Calculated properties

When VNi8 intermetallic [I4/mmm] is calculated with rev-vdW-DF2, the magnetic moment is 0.12 μB/atom.
We ran AM05 on the barium titanium ruthenium oxide Ba4TiRu3O12 [R-3m] and found that its magnetic moment is 0.12 μB/atom.
When TaRuNi4 [F-43m] is calculated with MS-B86bl, the magnetic moment is 0.23 μB/atom.
When SrCoCuZn [R3m] is calculated with HSE06, the magnetic moment is 0.45 μB/atom.
We ran HSE06 on Mn3ZnGe2 [P6/mmm] (on the lattice of Mn3SnGe2) and found that its magnetic moment is 1.64 μB/atom.
We ran r2SCAN on Hf6TiMnPd4 intermetallic [I4mm] ([110], [001] shear strain component = +4.5%) (remark: not the ground state; doubtful) and found that its magnetic moment is 0.18 μB/atom.
When the thallium manganese tin fluoride Tl4MnSnF12 [R-3m] (pressure: 2 GPa) is calculated with HSE06, the magnetic moment is 0.17 μB/atom.
We ran vdW-DF-cx on the scandium cobalt antimonide Sc5Co4Sb [P4/mmm] and found that its magnetic moment is 0.04 μB/atom.
We ran LDA on MgNi5 intermetallic [P-62m] and found that its magnetic moment is 0.30 μB/atom.
We ran rSCAN on L10 CoPt [P4/mmm] (+4.5% biaxial strain in the (001) plane, other dimensions held) and found that its magnetic moment is 1.26 μB/atom. As measured, unstrained CoPt (P4/mmm) has a net moment of 1.2 μB/atom.
We ran r2SCAN on the iron cobalt silicide Fe3CoSi4 [R3] and found that its magnetic moment is 0.40 μB/atom.
We ran r2SCAN on BaMnOsO6 [P312] and found that its magnetic moment is 0.56 μB/atom.
When the gadolinium yttrium oxide GdYO4 [Cm] is calculated with r2SCAN, the magnetic moment is 1.17 μB/atom.
When YHf4Mn5 intermetallic [P4/mmm] is calculated with PBEsol, the magnetic moment is 0.48 μB/atom.
When TaCoNi2Al4 [P4/mmm] is calculated with WC, the magnetic moment is 0.10 μB/atom.
When the chromium oxide CrO [P42/mmc] (biaxial ε∥ = -2.4%, (001) plane) is calculated with PBEsol, the magnetic moment is 0.00 μB/atom.
When the zirconium titanium chromium nitride Zr2Ti2Cr3N7 [R3m] is calculated with optPBE-vdW, the magnetic moment is 0.48 μB/atom.
When cubic PbVO3 [Pm-3m] is calculated with LDA+U, the magnetic moment is 0.20 μB/atom.
We ran HSE06 on K2BaMnV2O8 [P-3m1] (-1% biaxial strain in the (11-20) plane) and found that its magnetic moment is 0.36 μB/atom.
We ran r2SCAN on CrPt9Ag2 intermetallic [P4/mmm] ((110)-layered antiferromagnetic order) and found that its magnetic moment is 0.00 μB/atom.
When C4H16Cl4FeN2 [P21/c] (pressure: 1 GPa) is calculated with HSE06+D3(BJ), the magnetic moment is 0.15 μB/atom.
We ran HSE06 on cubic Mn3B7O13Br boracite (120° spin structure) and found that its magnetic moment is 0.00 μB/atom.
When CrSn intermetallic [P213] (in the CrGe lattice) is calculated with r2SCAN, the magnetic moment is 0.88 μB/atom.
When the niobium tungsten rhenium sulfide Nb2WReS8 [Pmm2] (in the Nb2WReSe8 lattice) is calculated with N12, the magnetic moment is 0.00 μB/atom.
When Mn2CrGeS6 [R3] is calculated with r2SCAN+rVV10, the magnetic moment is 1.04 μB/atom.
We ran optB86b-vdW on C10H12Br2CuN4O2 [P-1] (at 1 GPa) and found that its magnetic moment is 0.03 μB/atom.
When C15 UIr2 is calculated with r2SCAN+SOC, the magnetic moment is 0.53 μB/atom.
We ran TASK on TiMn2Ga5 [I4/mmm] and found that its magnetic moment is 0.81 μB/atom.
When the magnesium indium manganese sulfide Mg2In3MnS8 [R-3m] is calculated with PBEsol+SOC, the magnetic moment is 0.29 μB/atom.
When Pt2NiAgCo8 [P2/m] (on the lattice of Pt2NiAgCu8) is calculated with r2SCAN, the magnetic moment is 1.43 μB/atom.
We ran r2SCAN on the manganese iron copper telluride MnFeCu2Te4 [P-42m] and found that its magnetic moment is 0.00 μB/atom.
We ran PBEsol on UFeGa intermetallic [P-62m] (uniaxial strain ∥ [0001]: +0.8%) and found that its magnetic moment is 0.17 μB/atom.